ZrSn2S2Se4 in P3m1; r2SCAN+rVV10; mean atomic volume 24.9 Å3/atom
tetragonal BaCuFeO5Y in P4mm, +2% strain applied along the [001] axis; HSE06 (remark: not the ground state; doubtful); computed bandgap energy 0.98 eV
monoclinic Pt2S7TeTi2 in Cm; PBEsol; formation energy from the elements -0.82 eV atom⁻¹
rhombohedral Ge3S2Se3Sn2 in R3m; HSE06 (remark: doubtful: the gap is so narrow that the bands may be inverted); average electron effective mass 0.27 m0
InCuHfSe3 in Cmcm; HSE06; computed bandgap energy 0.71 eV
trigonal S6SnTiZr in P3m1, -1% strain applied along the [11-20] axis; PET-OMAD-S+D3(BJ) (machine-learned potential); min. optical phonon freq. at Γ (imag. as negative) 34.33 1/cm
trigonal AlInN3Sc in P3m1, under biaxial strain of +2% in the (0001) plane, other dimensions fixed; PBEsol; computed direct gap E_g,dir 2.202 eV
rock-salt baria in Fm-3m, pressurized to 8 GPa; LDA (remark: without LO-TO splitting); highest-frequency Γ mode without LO–TO splitting 125 1/cm [experiment: BaO (Fm-3m) at ambient pressure: highest zone-centre phonon 146 cm⁻¹ (infrared TO mode)]
hexagonal boron nitride; rev-vdW-DF2 (remark: doubtful); κ_L along the c axis at 300 K 6.191 W/m-K [experiment: thermal conductivity 2.9 W/(m K) (hexagonal (α-BN), along c)]
orthorhombic MoTa7 in Cmmm, -1.6% biaxial strain parallel to (010); WC; DOS within ~0.2 eV of E_F 1.186 states/eV per atom
tetragonal CuNPdSr2 in P4/mmm; PBEsol (remark: without LO-TO splitting); highest-frequency Γ mode without LO–TO splitting 689 1/cm
cubic Nb3W in Pm-3n, +2.25% shear, axes [001] and [110]; PBEsol; DOS within ~0.2 eV of E_F 1.203 states/eV per atom; E(ε) − E(0) 0.043 meV atom⁻¹; shear stress 0.150 GPa
tetragonal CdFe2Ti8Zn in I4/mmm, +0.75% strain applied along the [001] axis; optB88-vdW; DOS within ~0.4 eV of E_F 0.813 states/eV per atom
trigonal Cr2MoRh9 in P-3m1; PET-OMat-S (machine-learned potential); min. optical phonon freq. at Γ (imag. as negative) 105.7 1/cm
tetragonal Pb3S2Se in I4/mmm, pressurized to 1 GPa; PBEsol (remark: doubtful: the gap is so narrow that the bands may be crossed or inverted); computed bandgap energy 0.10 eV
rhombohedral Ge8S3Se4Te in R3m; PBEsol (remark: doubtful: it relaxed to a cell whose proportions differ from the given one's by over 8%); B_0 49 GPa